ruthenium metal (Ru) (space group Fm3̄m), (111) face, 11.0 Å film | r²SCAN | WF 4.9 eV; vs measured: Ru (hexagonal close packed, P63/mmc): work function = 4.71 eV
(001)-oriented B1 lanthanum monotelluride surface, 19.5 Å film | PBE | WF 2.9 eV
TaZrCu (space group I4mm), (100) surface, 7.2 Å film | PBE | WF 3.4 eV
chromium disulfide (CrS₂) (space group I4̄2d), (110) face, 7.2 Å film | LDA (remark: doubtful: the cells may differ in a second way, such as a distortion that only some of them made, so their differences needn't come from the stated change) | WF 5.5 eV
ZrHf₂S₂Se₄, Sc at the Hf position (ScHf) (next to 1 S and 5 Se) in a sheet, 1 in 6 | PW91 | WF 6.2 eV
MoSSe, Cl at the Se position (ClSe) in a sheet, 25% Cl | HSE06 (remark: doubtful) | WF 4.1 eV
IrSnO4 (space group Cmmm), (100) surface, 6.6 Å film | PBE | WF 6.1 eV
(100)-oriented IrLaSi₃ surface (space group I4mm), 6.4 Å film | PBEsol | WF 4.1 eV
(100)-oriented Cu₂LaGe₂ surface (space group I4/mmm), 4.2 Å film | PBE | WF 3.7 eV
(010)-oriented CoVSi surface (space group Pnma), 7.0 Å film | PBEsol | WF 4.8 eV
(110)-oriented delta-titanium dihydride surface, 7.8 Å film | PBEsol | WF 3.2 eV
MoTiN₂, (101̄0) slab, about 7 Å thick, with C for the outermost N | PW91 | WF 4.4 eV
(010)-oriented FeB-type hafnium monosilicide surface (space group Pnma), 7.6 Å film | PBE | WF 3.6 eV
titanium aluminide (TiAl), (110) slab, about 10 Å thick ({100} on the underlying cubic axes) | PBE | WF 4.0 eV
(100)-oriented NbTiO₄ surface (space group I4̄m2), 5.9 Å film | PBE | WF 3.6 eV
NiSb2 (space group Pnnm), (010) surface, 12.5 Å film | r²SCAN | WF 4.6 eV
(010)-oriented CuNiCo surface (space group Imm2), 7.0 Å film | PBE | WF 4.4 eV
3R-niobium diselenide (space group R3m), 2D sheet, 1 layer | rev-vdW-DF2 | WF 5.7 eV; vs measured: NbSe2 (P63/mmc): work function = 5.9 eV
(110)-oriented VTiGe₂Si₂ surface (space group F222), 8.4 Å film | PBE | WF 4.1 eV
(100)-oriented rutile iridium dioxide surface, 11.2 Å film | PBEsol | WF 6.1 eV
(110)-oriented SnHgTi₂ surface (space group Pmmm), 7.3 Å film | PBEsol | WF 4.3 eV
NaIn2 (space group P6/mmm), (10-11) surface, 8.3 Å film | PBE | WF 3.2 eV
(0001)-oriented SnGe surface (space group R3̄m), 14.3 Å film, hydrogen-capped | PBE | WF 4.6 eV
(001)-oriented CuAl₂ surface (space group C2/m), 4.5 Å film | PBEsol | WF 4.7 eV
(110)-oriented half-Heusler yttrium platinum antimonide surface, 6.9 Å film | r²SCAN (remark: doubtful) | WF 3.7 eV
dihafnium sulfide (Hf₂S) (space group P6₃/mmc), (101̄0) face, 11.6 Å film | PBE | WF 3.9 eV
Ta3CrSe8, sheet | HSE06 (remark: doubtful: this k-mesh is coarse for a metal) | WF 4.8 eV
palladium bromide (PdBr₂) (space group R3̄m), 2D sheet, 2 layers | LDA | WF 5.7 eV
TiHfS₂Se₂ (space group Pm), 2D sheet, 1 layer | LDA (remark: doubtful) | WF 5.6 eV
(100)-oriented FeB-type titanium monosilicide surface, 16.1 Å film | PBEsol | WF 3.0 eV
TiB (space group Pnma), (001) surface, 11.3 Å film | PBEsol | WF 3.8 eV
(001)-oriented FeSi-type cobalt monogermanide surface, 9.2 Å film | LDA | WF 4.5 eV